Computed values

compound & space group & case & experiment & theory & result \\
\hline
ZnSiN2 & R3m & at 5 GPa & - & r²SCAN & lattice constant a 3.030 Å; lattice constant c 15.43 Å; density 4.934 g/cm³; mean distance to the nearest neighbour 1.764 Å; shortest distance from N to its first shell of neighbours 1.636 Å; longest distance from N to its first shell of neighbours 2.074 Å \\
MgZnSSe & P6$_3$mc, no. 186 & pressurized to 4 GPa & - & r²SCAN & lattice constant a 3.941 Å; lattice constant c 12.76 Å; density 3.882 g/cm³; mean distance to the nearest neighbour 2.352 Å; shortest distance from S to its first shell of neighbours 2.299 Å; longest distance from S to its first shell of neighbours 2.389 Å \\
Al$_3$NPAs & Imm2, no. 44 & under biaxial strain of -2% in the (001) plane & - & r²SCAN & lattice constant a 3.604 Å; lattice constant b 3.607 Å; lattice constant c 15.49 Å; density 3.313 g/cm³; mean distance to the nearest neighbour 2.169 Å; shortest distance from N to its first shell of neighbours 2.010 Å \\
Zn2GeSiN4 & I-4 & -1% biaxial strain in the (001) plane & - & r²SCAN & lattice constant a 4.455 Å; lattice constant c 8.616 Å; density 5.583 g/cm³; mean distance to the nearest neighbour 1.831 Å; shortest distance from Zn to its first shell of neighbours 2.025 Å; longest distance from Zn to its first shell of neighbours 2.033 Å \\
CoInSi & P21/m & - & - & r²SCAN & lattice constant a 4.626 Å; lattice constant b 3.952 Å; lattice constant c 5.288 Å; density 7.273 g/cm³; mean distance to the nearest neighbour 2.395 Å; β of the conventional cell 107.6 ° \\
TiPt$_2$Se$_6$ & P$\bar{3}$m1, no. 164 & pressurized to 2 GPa & - & r2SCAN+D3(BJ) & lattice constant a 3.661 Å; lattice constant c 15.90 Å; density 8.204 g/cm³; mean distance to the nearest neighbour 2.517 Å; shortest distance from Se to its first shell of neighbours 2.488 Å; longest distance from Se to its first shell of neighbours 2.569 Å \\
ε-InSe & P-6m2 & +1.5% uniaxial strain along [11-20] & unstrained InSe (P-6m2): a = 4.005, c = 16.64 Å (X-ray diffraction); unstrained InSe (phase not stated): density = 5.55 g/cm³ & r2SCAN+D3(BJ) & lattice constant a 4.024 Å; lattice constant c 16.80 Å; density 5.410 g/cm³; mean distance to the nearest neighbour 2.643 Å; shortest distance from In to its first shell of neighbours 2.643 Å; longest distance from In to its first shell of neighbours 2.787 Å \\
ScOBr & Pmmn & - & a = 3.55, b = 3.954, c = 8.7 Å (293 K, diffraction, on the paper's own axes) & r2SCAN+D3(BJ) & lattice constant a 3.546 Å; lattice constant b 3.937 Å; lattice constant c 8.671 Å; density 3.865 g/cm³; mean distance to the nearest neighbour 2.265 Å; mean distance from Sc to its 4 nearest neighbours 2.106 Å \\
In2AlGaP2Sb2 & Cm & -1.6% biaxial strain in the (010) plane & - & HSE06 & lattice constant a 13.93 Å; lattice constant b 4.279 Å; lattice constant c 7.236 Å; density 4.942 g/cm³; mean distance to the nearest neighbour 2.487 Å; shortest distance from Sb to its first shell of neighbours 2.617 Å \\
ZrSnO$_4$ & Cmmm, no. 65 & pressurized to 2 GPa & - & HSE06 & lattice constant a 6.758 Å; lattice constant b 6.824 Å; lattice constant c 3.203 Å; density 6.159 g/cm³; mean distance to the nearest neighbour 2.063 Å; shortest distance from Zr to its first shell of neighbours 2.079 Å \\
β1-Ni$_3$Si & - & - & a = 3.5 Å (L1_2), density = 7.9 g/cm³ (cubic) & r²SCAN & lattice constant a 3.464 Å; density 8.153 g/cm³; mean distance to the nearest neighbour 2.450 Å \\
LaHfAs$_2$ & R$\bar{3}$m, no. 166 & - & - & r²SCAN & lattice constant a 4.041 Å; lattice constant c 20.31 Å; density 8.105 g/cm³; mean distance to the nearest neighbour 2.822 Å \\
LaNiO$_4$ & P$\bar{1}$, no. 2 & uniaxial strain ε = +2% along [001] & - & PBEsol & lattice constant a 3.875 Å; lattice constant b 3.936 Å; lattice constant c 5.941 Å; density 5.644 g/cm³; mean distance to the nearest neighbour 1.779 Å; shortest distance from La to its first shell of neighbours 2.416 Å \\
Mg$_3$PtGa$_3$Ge$_2$ & P$\bar{6}$2m, no. 189 & - & - & r²SCAN & lattice constant a 6.753 Å; lattice constant c 4.011 Å; density 6.524 g/cm³; mean distance to the nearest neighbour 2.631 Å \\
MgCd$_5$Te$_6$ & C222, no. 21 & - & - & HSE06 & lattice constant a 6.547 Å; lattice constant b 19.64 Å; lattice constant c 6.546 Å; density 5.335 g/cm³; mean distance to the nearest neighbour 2.824 Å; shortest distance from Cd to its first shell of neighbours 2.840 Å \\
KO$_8$ & I4mm, no. 107 & - & - & r²SCAN & lattice constant a 5.046 Å; lattice constant c 10.70 Å; density 2.037 g/cm³; mean distance to the nearest neighbour 1.392 Å \\
Mg$_5$ZnO$_6$ & P4/mmm, no. 123 & pressurized to 3 GPa & - & r²SCAN & lattice constant a 2.961 Å; lattice constant c 12.56 Å; density 4.266 g/cm³; mean distance to the nearest neighbour 2.083 Å; shortest distance from Zn to its first shell of neighbours 2.094 Å; longest distance from Zn to its first shell of neighbours 2.128 Å \\
Ir5Ni & P4/mmm & +1% biaxial strain in the (110) plane & - & r²SCAN & lattice constant a 2.712 Å; lattice constant c 11.24 Å; density 20.49 g/cm³; mean distance to the nearest neighbour 2.645 Å; shortest distance from Ni to its first shell of neighbours 2.590 Å; longest distance from Ni to its first shell of neighbours 2.712 Å \\
PbCd$_3$Se$_3$Te & Pmm2, no. 25 & - & - & r²SCAN & lattice constant a 4.479 Å; lattice constant b 9.154 Å; lattice constant c 6.440 Å; density 5.716 g/cm³; mean distance to the nearest neighbour 2.716 Å; shortest distance from Se to its first shell of neighbours 2.647 Å \\
Ba$_3$LaO$_4$ & C2/m, no. 12 & under biaxial strain of -3% in the (001) plane & - & r²SCAN & lattice constant a 12.38 Å; lattice constant b 3.691 Å; lattice constant c 6.844 Å; density 6.646 g/cm³; mean distance to the nearest neighbour 2.557 Å; shortest distance from La to its first shell of neighbours 2.479 Å \\
BaIn3Bi & Fmm2 & - & - & PBEsol & lattice constant a 6.924 Å; lattice constant b 6.935 Å; lattice constant c 13.29 Å; density 7.187 g/cm³; mean distance to the nearest neighbour 3.109 Å; mean distance from Bi to its 5 nearest neighbours 3.143 Å \\
Rb$_4$HClBr$_2$ & P2/m, no. 10 & - & - & HSE06 & lattice constant a 8.199 Å; lattice constant b 4.737 Å; lattice constant c 8.236 Å; density 2.960 g/cm³; mean distance to the nearest neighbour 3.289 Å; β of the conventional cell 109.3 ° \\
Au$_2$ZnSnSeTe$_3$ & Cm, no. 8 & - & - & r²SCAN & lattice constant a 8.740 Å; lattice constant b 8.785 Å; lattice constant c 7.645 Å; density 7.159 g/cm³; mean distance to the nearest neighbour 2.617 Å; β of the conventional cell 124.7 ° \\
K$_2$Na$_2$MgZn$_3$P$_4$ & Fmm2, no. 42 & uniaxial strain ε = +2% along [100] & - & HSE06 & lattice constant a 8.490 Å; lattice constant b 8.353 Å; lattice constant c 14.92 Å; density 2.941 g/cm³; mean distance to the nearest neighbour 2.722 Å; shortest distance from P to its first shell of neighbours 2.468 Å \\
In$_3$Al$_2$P$_4$Sb & R3m, no. 160 & - & - & r²SCAN & lattice constant a 4.153 Å; lattice constant c 50.94 Å; density 4.217 g/cm³; mean distance to the nearest neighbour 2.505 Å \\
SrCa2F6 & P-31m & +1.6% biaxial strain in the (0001) plane & - & HSE06 & lattice constant a 6.046 Å; lattice constant c 4.871 Å; density 3.034 g/cm³; mean distance to the nearest neighbour 2.295 Å; shortest distance from F to its first shell of neighbours 2.274 Å; longest distance from F to its first shell of neighbours 2.464 Å \\
FeCo$_2$Pt & P4/mmm, no. 123 & - & - & r²SCAN & lattice constant a 3.659 Å; lattice constant c 3.714 Å; density 12.32 g/cm³; mean distance to the nearest neighbour 2.587 Å \\
Ga$_2$Al$_2$N$_3$P & P3m1, no. 156 & - & - & PBEsol & lattice constant a 3.288 Å; lattice constant c 10.96 Å; density 4.311 g/cm³; mean distance to the nearest neighbour 1.981 Å; shortest distance from P to its first shell of neighbours 2.212 Å; longest distance from P to its first shell of neighbours 2.378 Å \\
TaO$_2$At & Cmcm, no. 63 & - & - & rVV10 & lattice constant a 3.891 Å; lattice constant b 21.62 Å; lattice constant c 3.870 Å; density 8.628 g/cm³; mean distance to the nearest neighbour 2.264 Å \\
CuO & Fm$\bar{3}$m, no. 225 & - & CuO (monoclinic, C2/c): density = 6.4 g/cm³ (298 K) & r2SCAN+D3(BJ) & lattice constant a 4.169 Å; density 7.292 g/cm³; mean distance to the nearest neighbour 2.084 Å; mean distance from Cu to its 6 nearest neighbours 2.084 Å \\
WGe$_2$ & I4/mmm, no. 139 & - & a = 3.32, c = 8.192 Å (β, C11b MoSi2-type, high-pressure synthesised phase), density = 12.1 g/cm³ (MoSi2 type, X-ray density, Ge-rich limit of homogeneity range, X-ray powder diffraction) & r²SCAN & lattice constant a 3.324 Å; lattice constant c 8.178 Å; density 12.10 g/cm³; mean distance to the nearest neighbour 2.667 Å; mean distance from W to its 10 nearest neighbours 2.712 Å \\
Ba$_4$CaTe$_5$ & I4/mmm, no. 139 & under biaxial strain of +2.4% in the (110) plane & - & HSE06 & lattice constant a 4.957 Å; lattice constant c 35.35 Å; density 4.695 g/cm³; mean distance to the nearest neighbour 3.405 Å; shortest distance from Te to its first shell of neighbours 3.328 Å; longest distance from Te to its first shell of neighbours 3.681 Å \\